Simulation summary

| crystal | symmetry | system | functional | V/N [Å³ per atom] | experimental value |
|---|---|---|---|---|---|
| Zr3HfN4 | C2/m | -1.2% strain applied along the [100] axis | GGA-PBEsol | 11.6 | - |
| Ga4InP4Sb | R3m | +0.5% strain applied along the [0001] axis | PET-OMAD-S (machine-learned potential) | 22.8 | - |
| Sn2ZrTiO6 | Pmm2 | -1.5% uniaxial strain along [010] | r²SCAN | 13.8 | - |
| tetragonal GeO2 | - | - | GGA-PBEsol | 9.4 | volume 9.22 Å³/atom (diffraction) |